DFT results

Task: estimate the DFT-r2SCAN result for NaCl-type lithium bromide.
Answer: hole effective mass (harmonic mean over directions) 0.926 m_0, G_Hill 19.01 GPa, VRH-averaged elastic modulus E 46.62 GPa, elastic stiffness constant C11 50.35 GPa, elastic stiffness constant C12 17.38 GPa and elastic stiffness constant C44 20.92 GPa
Measurements on LiBr (Fm-3m) find a shear modulus of 15.02 GPa (NaCl structure, polycrystal, 298 K, Voigt-Reuss-Hill average of single-crystal constants, from single-crystal elastic constants), a Young's modulus of 37.67 GPa (NaCl structure, polycrystal, 298 K, Voigt-Reuss-Hill average of single-crystal constants, from single-crystal elastic constants), a C11 of 39.4 GPa (rocksalt), a C12 of 18.8 GPa (rock salt, single crystal) and a C44 of 19.3 GPa.

Q: What does LAK give for Bi substituting for Nb in TaNbC2 (P-3m1) (1 in 8) (remark: doubtful: it includes the strain energy of another functional's geometry)?
A: The energy of substitution is 6.66 eV.

Q: What does DFT-r2SCAN give for a (11-20) surface slab of SrAlGe (slab thickness of about 11 Å, indexed in the ordered cell, Al atoms nearest the surface replaced with Cu)?
A: The density of electronic states g(E) within roughly 0.2 eV on either side of the Fermi level is 0.259 states/eV per atom.

Q: What does DFT-PBE give for rhombohedral Al4P3As (R3m, No. 160)?
A: The B0 is 79 GPa.

Task: estimate the DFT (LDA) result for trigonal TiV3Al2C2 (P3m1, No. 156).
Answer: density of electronic states g(E) within roughly 0.4 eV on either side of the Fermi level 0.506 states/eV per atom

Q: What does AM05 give for cubic Sn3PbSe4 (Pm-3m, No. 221)?
A: The mean atomic volume is 27.0 A^3/atom.

Task: estimate the DFT-r2SCAN result for Hf4Zr2AlGa (Pmm2).
Answer: mean atomic volume 20.7 A^3/atom

Q: What does DFT (LDA) give for a two-dimensional structure of orthorhombic In2PBr (Pmn21, No. 31) (2L) (remark: doubtful: the k-points may have missed a band edge, or a crossing of bands)?
A: The calculated energy gap is 0.25 eV.

Task: estimate the EAM (force field) result for Ti2TaMo3 (Cmmm).
Answer: B0 187 GPa

Q: What does DFT-r2SCAN give for the trigonal Ga3AlAs4(11-20) surface (P3m1, No. 156) (10.0 Å thick film)?
A: The electron affinity (EA) is 3.82 eV.

Q: What does DFT-PBEsol give for trigonal MgZn5O6 (P31m, No. 157)?
A: The cell parameter a is 5.607 Å and the c-axis lattice parameter is 5.200 Å.

Q: What does rVV10 give for a sheet of SnPb3O4 (I4mm) (2 layers) (remark: doubtful)?
A: The ionization potential (IP) is 3.77 eV.